Simulation summary

formula, symmetry, system, expt., theory, result
SrSnO3, Cmcm, -, "SrSnO3 (Pnma): band gap = 3.88 eV (powder, optical absorption edge)", hybrid DFT (HSE06), calculated E_gap 4.2 eV
Mg4Al2Te7, P21, -, -, hybrid DFT (HSE06), calculated lowest direct bandgap 2.91 eV
ordered TlAs0.5P0.5, I-42d, -, -, hybrid DFT (HSE06), ρ 7.40 g/cc; decomposition energy ΔEd (compound minus competing phases) 138 meV/atom
GeSi4As4, I-4, -, -, r²SCANh, calculated lowest direct bandgap 1.96 eV; ρ 4.09 g/cc
Zr2MoTc3, Cmcm, -, -, DFT (r2SCAN), ρ 9.14 g/cc; energy of cohesion 6.27 eV atom⁻¹; Fermi-level density of states 0.894 per eV per atom
Ba3Se4, C2/m, -, -, "r²SCAN+rVV10 with the gap of HSE06, with independent particles", k_film(193 nm) 1.52; real part of the film's complex refractive index at 193 nm 2.73
Rb10O, P4/mmm, -, -, DFT (r2SCAN), V/N 96 Å³ per atom
Li3N2, Immm, -, -, DFT (r2SCAN), ΔEf -0.3 eV atom⁻¹
YHf3C4, Pm-3m, -, -, DFT (r2SCAN), magnetization M 0.0 μB/atom
CsInSb4, Pnma, -, -, DFT (r2SCAN), ρ 5.21 g/cc; decomposition energy ΔEd (compound minus competing phases) -30 meV/atom; energy of cohesion 2.55 eV atom⁻¹
Li2MgTa2Nb2O8, Pm, -, -, DFT (r2SCAN), bulk modulus B0 176 GPa
Nb2O3F3, I213, -, -, r²SCAN+rVV10, ΔEf -3.1 eV atom⁻¹
Bi3Cu9Cd3SnS13, R3, -, -, hybrid DFT (HSE06), calculated E_gap 1.9 eV
4H-GaN, -, -, "GaN (2H, P63mc): band gap = 3.39 eV (direct)", hybrid DFT (HSE06), calculated E_gap 3.1 eV
BiScS3, R3m, temperature: 300, -, r²SCAN+rVV10, c-axis lattice thermal conductivity at 300 K from the Boltzmann transport equation with r2SCAN 1.69 W m⁻¹ K⁻¹
Cu7Be6, P4/m, -, -, DFT (r2SCAN), shear modulus G 68 GPa; Young modulus 178 GPa
Na3NdBi, P4/nmm, -, -, BEEF-vdW, ΔEf -0.3 eV atom⁻¹
Pt5Te6, R-3m, -, -, r²SCAN+D4, V/N 24 Å³ per atom
Sn2Sb, I41/amd, (001) surface, -, r²SCAN+rVV10, WF 4.2 eV
In3Se4, R-3m, -, -, r²SCAN with the coupling to phonons, electronic heat capacity coefficient γel (r2SCAN functional) 3.92 mJ/(mol K²)
Tl4BaSe7, Pmn21, -, -, r²SCAN+rVV10, magnetization M 0.0 μB/atom
CuCdMnPtO6, Pmma, -, -, r²SCAN+rVV10, ΔEf -1.3 eV atom⁻¹
FeCoNiCu, Pmmm, -, -, DFT (r2SCAN), magnetization M 1.4 μB/atom
TiMn3As4, P63/mmc, -, -, DFT (r2SCAN), V/N 17 Å³ per atom
LiSrCuSiS4, P1, -, -, DFT (r2SCAN), ΔEf -1.3 eV atom⁻¹
Lu4GeMo3O14, R3, -, -, r²SCAN+U, ρ 8.21 g/cc; decomposition energy ΔEd (compound minus competing phases) 4 meV/atom
ordered SnTe0.5Se0.5, Pmc21, -, -, r²SCAN+rVV10, ρ 6.17 g/cc; decomposition energy ΔEd (compound minus competing phases) 21 meV/atom; energy of cohesion 3.39 eV atom⁻¹
LaAu2Hg3, P6/mmm, -, -, DFT (r2SCAN), magnetization M 0.0 μB/atom
K3CuO2, P41212, temperature: 300, -, r²SCAN+U, "κph ∥ c (300 K, BTE, r2SCAN with Hubbard U) 0.72 W m⁻¹ K⁻¹"
K2NaWF6, Fm-3m, -, -, r²SCAN+U, bulk modulus B0 48 GPa
LuSc3Mo4C8, P-3m1, -, -, isotropic Eliashberg theory in PBEsol, Tc (isotropic Migdal–Eliashberg) 28.6 K
SiP, P-3m1, -, "SiP (Cmc21): volume = 20.64 Å³/atom (293 K, diffraction)", r²SCAN+rVV10, V/N 21 Å³ per atom